Calculated properties

crystal  space group  system  measured  method  remark  result
alpha-cristobalite SiO2  P41212  +2.4% biaxial strain in the (001) plane, other dimensions held  unstrained SiO2 (P42/mnm): optical gap = 8.75 eV (single crystal, 290 K, optical absorption threshold)  DFT (PBE)  -  calculated direct gap E_g,dir 5.392 eV
Fe1 Ni1 O6 Sr2  Fm-3m  -  -  PET-OMat-S (machine-learned potential)  without LO-TO splitting  top zone-centre optical mode 539 cm⁻¹
Co1 Mn1 Pd2  Pmmm  -  -  DFT (PBE)  -  lattice parameter along the a axis 2.768 Å; b-axis length 3.732 Å; cell parameter along the c axis 5.462 Å; crystal density 9.615 g cm⁻³; avg. NN distance r_NN 2.682 Å; shortest Mn–neighbor distance in the first coordination shell 2.711 Å
ruthenium(IV) sulfide (RuS2)  P42/mnm  -  -  TPSS  -  D(E) averaged from about 0.2 eV below to about 0.2 eV above E_F 0.358 states/eV per atom
Hf1 S4 Sn1  P-3m1  -  -  DFT (r2SCAN)  -  calculated direct gap E_g,dir 1.965 eV
Re1 S2 Te2 V1  P-6m2  under 1 GPa  -  rev-vdW-DF2  -  D(E) averaged from about 0.2 eV below to about 0.2 eV above E_F 0.696 states/eV per atom; spin polarization near the Fermi level -19.94 %; largest single-site spin moment (m_max) 0.720 μB
N3 O4 Sc3 Si2  I-4m2  -  -  hybrid DFT (HSE06)  -  calculated direct gap E_g,dir 3.508 eV
O6 Pb1 Ru2 Sr1  Fm-3m  -  -  DFT (PBEsol)  -  lattice parameter along the a axis 7.848 Å; crystal density 8.147 g cm⁻³; avg. NN distance r_NN 2.125 Å; shortest Pb–neighbor distance in the first coordination shell 2.775 Å; first-shell Pb bond distance (max.) 2.775 Å
face-centered cubic platinum  -  -  volume = 15.09 Å³/atom (diffraction)  WC  -  cell volume per atom 15.2 Å³ per atom
Ge1 Sc2 Se2 Te2  Imm2  -  -  DFT (r2SCAN)  -  enthalpy of formation -1.13 eV per atom
F4 Na1 Sc1  R-3m  +1.6% [0001] uniaxial strain  -  DFT (PBEsol)  -  strain energy per atom 0.532 meV atom⁻¹; uniaxial stress (tension positive) 1.110 GPa
ordered Ga0.6Al0.4As0.8Sb0.2  R3m  biaxial ε_∥ = +0.8%, (0001) plane  -  DFT (LDA)  -  strain energy per atom 1.459 meV atom⁻¹; average in-plane normal stress (+ tensile, − compressive) 1.219 GPa
Li2PdSe2  Immm  -  -  DFT (LDA)  doubtful: the gap is so narrow that the bands may be inverted  effective mass of electrons 0.27 m_e
D022 TaPd3  -  -  formation enthalpy = -144.4 kJ/mol (direct synthesis calorimetry at 1473 K)  rev-vdW-DF2  doubtful: it includes the strain energy of another functional's geometry  enthalpy of formation -0.49 eV per atom
Sn3Zn3As4  P-42m  -  -  WC  -  calculated energy gap 0.00 eV
rock salt zirconium(III) nitride  Fm-3m  -  -  revPBE  -  D(E) averaged from about 0.2 eV below to about 0.2 eV above E_F 0.341 states/eV per atom; ⟨v_F⟩ 10.00 10⁵ m/s